{"compound": "NiGeO₃", "space_group": "R32", "method": "rigid-ion Morse (force field)", "volume [Å³/atom]": 10}
{"compound": "L12 LaSn₃", "method": "MACE-MPA-0 (machine-learned potential)", "volume [Å³/atom]": 28, "measured": "volume = 27.34 Å³/atom (diffraction)"}
{"compound": "Ni₂Au", "space_group": "P3̄m1", "method": "r2SCAN-L", "volume [Å³/atom]": 14}
{"compound": "NbZr2Te3SSe2", "space_group": "Cm", "method": "optPBE-vdW", "volume [Å³/atom]": 28}
{"compound": "Sr₄Ga₆O₁₂S", "space_group": "I4̄3m", "method": "SevenNet-l3i5+D3(BJ) (machine-learned potential)", "volume [Å³/atom]": 19}
{"compound": "FeCo2Pt4Ni", "space_group": "P2/m", "method": "PET-OMat-S (machine-learned potential)", "volume [Å³/atom]": 13}
{"compound": "HfTaSnS₆", "space_group": "P3m1", "method": "r2SCAN+D3(BJ)", "volume [Å³/atom]": 21}
{"compound": "Y₅Nb₂O₁₂", "space_group": "C2/m", "system": "+2% (001) biaxial strain", "method": "MACE-MPA-0 (machine-learned potential)", "volume [Å³/atom]": 14}
{"compound": "ZnCdSe4", "space_group": "P21/c", "method": "r2SCAN", "volume [Å³/atom]": 23}
{"compound": "Sn₂Si₁₁C", "space_group": "Imm2", "method": "r2SCAN", "volume [Å³/atom]": 20}
{"compound": "NpAl3", "space_group": "Pm-3m", "system": "+3% uniaxial strain along [110]", "method": "PBEsol", "remark": "not the ground state", "volume [Å³/atom]": 19}
{"compound": "SrNiF₄", "space_group": "Cmcm", "method": "MACE-MPA-0 (machine-learned potential)", "volume [Å³/atom]": 14}